Simulation summary

tetragonal NdIrSb (I4_1md), at a pressure of 3 GPa; MS-B86bl; total magnetic moment per atom 1.03 μ_B/atom
orthorhombic Fe3Pd3Pt2 (Pmmm); WC; calculated band gap 0.00 eV
Rb2PdH6 (Fm-3m), +1% biaxial strain in the (001) plane; r²SCAN; strain energy per atom 0.283 meV per atom; avg. in-plane stress (+ = tension) 0.260 GPa
tetragonal PbCoS2 (P4/nmm), nonmagnetic calculation; AM05; DOS near EF (about ±0.4 eV) 0.590 states/eV per atom
Ti4ReSe8 (C2/m); PBEsol; average Re-site bond length (6 nearest neighbors) 2.491 Å
trigonal BiSb5Te9 (P3m1), with the lattice vectors of InSb5Te9; r2SCAN+D3(BJ); calculated minimum direct band gap 0.294 eV
rhombohedral TiVMo2O6 (R3); mBEEF (remark: doubtful); spin polarisation of the electronic states near the Fermi level -14.91 %; maximum atom-resolved spin moment 1.751 Bohr magnetons
trigonal TiNiCl6 (P-31m); vdW-DF-cx; E_f -1.58 eV per atom
monoclinic Ca2Sn4BiSb3 (Pm), at a pressure of 4 GPa; BLYP (remark: doubtful); DOS near EF (about ±0.2 eV) 0.371 states/eV per atom
trigonal BaRhTeO6 (P312); TPSS; total magnetic moment per atom 0.11 μ_B/atom
tetragonal Mn2RuGa (P4/mmm); PBEsol (remark: not the ground state); DOS near EF (about ±0.2 eV) 0.920 states/eV per atom; Fermi-surface average of vF 2.929 10⁵ m/s; spin polarisation of the electronic states near the Fermi level 28.78 %; maximum atom-resolved spin moment 2.234 Bohr magnetons; magnetocrystalline anisotropy energy (MAE, easy axis positive) 0.167 meV per atom; magnetocrystalline anisotropy energy per unit volume (positive values favor an easy axis) 2.131 MJ/m³
tetragonal ZrIrGa5 (P4/mmm), ε_biax = +1% in the (001) plane; r²SCAN; DOS near EF (about ±0.2 eV) 0.357 states/eV per atom; avg. in-plane stress (+ = tension) 1.887 GPa
Lu2Cr2C3 (C2/m), -0.8% biaxial strain in the (100) plane; r²SCAN; longest Lu bond length in the first coordination shell 2.524 Å; ε⊥ (normal to the (100) plane) 0.839 %
rhombohedral KScBi2O6 (R3), ordered R3 structure with 38% unlike-atom pairs; sX-LDA; calculated band gap 1.90 eV
urea (CH4N2O) (P-42_1m), at a pressure of 3 GPa; HSE06+D3; unit-cell parameter a 5.235 Å; unit-cell edge length c 4.604 Å; density ρ 1.581 g/cm^3; average nearest-neighbour interatomic distance 1.075 Å; smallest first-neighbour distance of oxygen 1.269 Å; longest O bond length in the first coordination shell 1.269 Å; vs measured: CH4N2O (P-421m) at ambient pressure: a = 5.596, c = 4.716 Å (81 K, diffraction)
triclinic C7H7NO3S (P-1); rVV10; wavenumber of the lowest-lying optical phonon at the Brillouin zone centre (negative if imaginary) 37.90 cm⁻¹